Calculated properties

We ran r2SCAN meta-GGA on monoclinic BAl2N3 in Cc (biaxial ε∥ = +2%, (100) plane) and found that its longest distance from N to its first shell of neighbours is 1.917 Å and its strain normal to the (100) plane is -0.657 %.
When monoclinic K2AcScSe4 in P2/m is calculated with r2SCAN meta-GGA, the volume is 30.6 Å³/atom.
We ran r2SCAN+D3(BJ) on trigonal Sn3S4Se2 in P3m1 and found that its volume is 24.1 Å³/atom.
When tetragonal Cu3Ga2Al in P4/mmm is calculated with r2SCAN-L, the volume is 13.5 Å³/atom.
We ran DFT (PBEsol) on fluorite-type NiSi2 (biaxial ε∥ = +2%, (001) plane) and found that its volume is 13.2 Å³/atom. Experimentally, unstrained NiSi2 (Fm-3m) has a volume of 13.17 Å³/atom (diffraction).
We ran r2SCAN meta-GGA on tetragonal PtSeO4 in I-4 (remark: doubtful: two programs disagree under PBEsol) and found that its computed smallest direct gap is 1.816 eV.
When NbCoGe in P4/nmm is calculated with MACE-MPA-0 (machine-learned potential), the elastic constant C44 is 45.55 GPa, the Poisson's ratio (Hill average) is 0.360, the longitudinal speed of sound in a polycrystal is 5.535 km/s, the transverse speed of sound in a polycrystal is 2.585 km/s and the elastic Debye temperature is 355.6 K.
We ran PET-OMat-S+D3(BJ) (machine-learned potential) on rhombohedral InTe in R-3m and found that its volume is 35.4 Å³/atom. Experimentally, InTe (Fm-3m) has a volume of 29.22 Å³/atom (diffraction).
We ran DFT-LDA on cubic BaSrScSbO6 in F-43m and found that its volume is 13.1 Å³/atom.
When CdZn7O8 in P3m1 is calculated with DFT (PBEsol), the lowest optical phonon at the zone centre (negative if imaginary) is 29.31 cm⁻¹, the mean lattice thermal conductivity at 300 K is 14.80 W/(m K), the lattice thermal conductivity across the c axis at 300 K is 18.29 W/(m K), the lattice thermal conductivity along the c axis at 300 K is 7.846 W/(m K) and the mean lattice thermal conductivity at 300 K with a single isotope of each element is 15.91 W/(m K).
When rhombohedral Bi2O3 in R-3c is calculated with r2SCAN+D4 (remark: without LO-TO splitting), the top optical phonon is 536 cm-1.
We ran r2SCAN+D3(BJ)-ATM+SOC on monoclinic CuAlTe2 in Pm (at a pressure of 0.5 GPa) and found that its volume is 25.9 Å³/atom.
When orthorhombic BaCaIr2Ge6 in Amm2 is calculated with MACE-MPA-0 (machine-learned potential), the volume is 21.0 Å³/atom.
When MgMnCo2 in P4/mmm is calculated with PET-OMat-S (machine-learned potential), the energy of formation is 0.03 eV/atom.
When cubic NbAgCo4 in F-43m is calculated with BEEF-vdW (remark: doubtful), the volume is 13.0 Å³/atom.
When orthorhombic Sr2Bi2O7 in Imma (ε_[001] = -1.6%, uniaxial) is calculated with HSE06 hybrid DFT (remark: without LO-TO splitting), the top optical phonon is 713 cm-1.
When ZrSi5N8 in F-43m is calculated with HSE06 hybrid DFT, the volume is 9.1 Å³/atom.
When trigonal Pd2In3 in P-3m1 is calculated with HSE03 (remark: without LO-TO splitting), the top optical phonon is 175 cm-1.
When hexagonal Zr3RuAl3Sn2 in P-62m is calculated with r2SCAN+rVV10, the computed band gap is 0.00 eV.
When tetragonal MnFeAl2 in P4/mmm (biaxial ε∥ = -1%, (100) plane) is calculated with HSE06 hybrid DFT, the computed band gap is 0.00 eV.
When tetragonal CuAuSn in P4/nmm is calculated with DFT (PBEsol), the resistivity times mean free path, ρλ (along c) is 10.09 10⁻¹⁶ Ω m².
When rhombohedral CdCN2 in R-3m (ε_[11-20] = -0.75%, uniaxial) is calculated with BLYP, the volume is 14.2 Å³/atom. In the lab, unstrained CdCN2 (R-3m) shows a volume of 13.10 Å³/atom (diffraction).
We ran HSE06 hybrid DFT on trigonal Ca2ScS3 in P-3m1 (in the Ca2YS3 lattice) and found that its computed band gap is 0.00 eV.
When monoclinic AcLu3O6 in Cm is calculated with DFT (PBEsol), the mean distance from Ac to its 7 nearest neighbours is 2.552 Å and the mean distance from Lu to its 7 nearest neighbours is 2.385 Å.